Crystal, Symmetry, System, expt., Method, Volume [Å³/atom]
platinum digermanide, Pnnm, no spin, PtGe2 (Pnnm): volume 17.39 Å³/atom (diffraction), r²SCAN, 17.7